When Li₂MgIn (space group F4̄3m) is calculated with r2SCAN meta-GGA, the calculated bandgap energy is 0.0 eV.
When ThSiO₄ (space group I4₁/amd) is calculated with HSE06 hybrid DFT, the calculated bandgap energy is 6.9 eV.
When Sr₂ZrTeO₆ (space group R3̄) is calculated with r2SCAN meta-GGA, the E_form is -2.7 eV/atom.
When RbBiCl2F2 (space group P21/m) is calculated with r2SCAN+rVV10, the E_form is -2.2 eV/atom.
We ran DFT (PBEsol) on Zr₆MoSb₂ (space group P6̄2m) (wavelength: 633, thickness: 10) and found that its CIE 1976 colour parameter b* is 3, its CIELAB chroma C*_ab is 4, its planar-surface α_s is 40 %, its visible light transmission (VLT) at 10 nm film thickness is 20 %, its hyperbolic bandwidth is 0.00 eV and its difference in reflectivity between polarization directions at a wavelength of 633 nm is 4 points.
In experiments on SrSiN2 (P21/c), the optical gap is 4.2 eV (roughly, at an unstated temperature). We ran HSE06 hybrid DFT on SrSiN2 (space group R-3m) and found that its calculated bandgap energy is 1.4 eV.
When Pd2OCl2 (space group I41/amd) is calculated with HSE06 hybrid DFT, the calculated smallest valence-to-conduction band separation at the same k-point is 2.75 eV, the mass density is 4.93 g/cc and the E_hull (compound itself excluded from the hull) is 4 meV per atom.
We ran r2SCAN+rVV10 on Cs₂GeSe₄ (space group C2/m) and found that its calculated bandgap energy is 2.0 eV.
When KLi₃Se₂ (space group C2/m) is calculated with r2SCAN+rVV10, the ε_s is 10.
When HgIBr (alloy, Cmc21) is measured, the band gap is 2.7 eV (approximate absorption edge from UV-vis diffuse reflectance). When HgIBr (space group Cmc21) is calculated with HSE06 with spin-orbit coupling, the uniaxial spin fraction at the CB edge (HSE06) is 65 %, the CB-edge spin splitting Δ_c from HSE06 is 15 meV, the HSE06 band gap including spin-orbit coupling is 2.67 eV, the uniaxial share of the spin texture around the valence band maximum, calculated with HSE06 is 99 %, the HSE06 spin splitting at the valence band maximum is 40 meV and the HSE06 linear spin-splitting constant α_CBM is 0.27 eV Å.
We ran PBEsol, at 300 K with vibrations on Hf₅NiSb₃ (space group P6₃/mcm) and found that its mean atomic volume at T = 300 K from the PBEsol functional with lattice vibrations is 19.70 Å^3/atom.
When LuZrPd2 (space group Fm-3m) is calculated with linear response in PBEsol, the λ is 0.85.
We ran r2SCAN+rVV10 on HfTa₂Te₂ (space group I4mm) and found that its cell volume per atom is 23 Å^3/atom.
We ran r2SCAN meta-GGA on Zr₄RhPd (space group I422) and found that its magnetic moment per atom is 0.0 μ_B/atom.
We ran r2SCAN meta-GGA on CdGa₂I₂Br₆ (space group P3̄) and found that its minimum directional electron effective mass is 0.48 m0, its electron effective mass in the heaviest direction is 1.65 m0, its electron density-of-states effective mass is 0.65 m0, its energy of the next band above the CBM at the same k-point, relative to the CBM is 1.04 eV, its minimum interband spacing to the next-higher band over near-edge electron states is 0.90 eV and its effective hole mass m_h* along the direction of smallest mass is 10.34 m0.
We ran r2SCAN+rVV10 on LuSe3 (space group Cmcm) and found that its spectral width of the transparent region above the lowest plasmon frequency is 0.00 eV, its hyperbolic bandwidth is 0.33 eV, its CIELAB chroma C*_ab is 15, its L* is 52, its CIE a* is 14 and its CIE 1976 colour parameter b* is 4.